At the PBE level, GeSi3O8 (Immm) shows a lattice parameter along the a axis of 5.491 Å, a cell parameter along the b axis of 6.054 Å and a cell parameter along the c axis of 6.108 Å.
At the PBEsol level, the cubic GaMn3 (110) surface (Fm-3m, No. 225) (d_slab = 4.0 Å) (remark: not the ground state; doubtful) shows a γ_surf of 1.9 J m⁻².
According to HSE06@PBE, the γ-TeO2 (010) surface (P212121, No. 19) (d_slab = 7.7 Å) has a valence band maximum below the vacuum level of 6.8 eV.
According to LDA, Pd2Te2SeS (P3m1, No. 156) has a density of states within about 0.4 eV of the Fermi energy of 0.465 states/eV per atom.
At the rVV10 level, BN (P-6m2, No. 187) shows an atomic volume of 9 Å3/atom. Experimentally, BN (F-43m) has a volume of 5.91 Å³/atom (diffraction).
According to PBE, a neutral vacancy on the cesium sublattice in Os2CsO6 (I41/amd, No. 141) (36 atoms per supercell) (remark: doubtful: the average over energy may be far from the value at the Fermi level itself, and can even change the other way) has a density of states within about 0.4 eV of the Fermi energy of 0.607 states/eV per atom.
According to PET-OMat-S+D3(BJ) (machine-learned potential), substitutional tellurium on the iodine site in KIF4 (Fmmm, No. 69) (substitution level 1/4) has a substitutional energy of -0.7 eV.
According to PBE+D3, the (001) surface of rutile GeO2 (P42/mnm) (5.8 Å film) (remark: doubtful: it includes the strain energy of another functional's geometry) has a γ_surf of 1.2 J m⁻².
At the PBE0@PBE level, substitutional lead on the strontium site in SrF2 (I4/mmm, No. 139) (-2.25% biaxial strain in the (001) plane, 1/8 doping) shows a computed maximum bandgap in the neighbourhood of the Fermi energy of 8.072 eV and a computed energy gap between occupied and unoccupied states of 8.072 eV.
According to PBE+D3(BJ), 1T-HfSe2 (P-3m1, No. 164) has an atomic volume of 24 Å3/atom.
According to PBE, PdNiGe2 (Pmn21, No. 31) has a density of states within about 0.2 eV of the Fermi energy of 0.281 states/eV per atom.
At the PBE level, the (100) surface of ZrTiSi2 (Pmn21) (3.7 Å film) shows a γ_surf of 1.9 J m⁻².
According to r2SCAN, the MnP-type MoAs (100) surface (d_slab = 12.1 Å) has an electron work function of 4.8 eV.
According to LDA, a sheet of 1T-PtSe2 (P-3m1) (1 layer) has a computed minimum direct energy gap of 1.532 eV.
According to PET-OMat-S (machine-learned potential), the HfCo2Si2 (100) surface (I4/mmm, No. 139) (d_slab = 5.5 Å) has a γ_surf of 2.4 J m⁻².
At the MACE-MPA-0 (machine-learned potential) level, TiNbO4 (Imm2) shows an arithmetic mean of the Voigt and Reuss shear moduli of 17.79 GPa, a Young's modulus (Voigt–Reuss–Hill average) of 49.84 GPa and a Poisson's ratio from the Hill-averaged bulk and shear moduli of 0.401.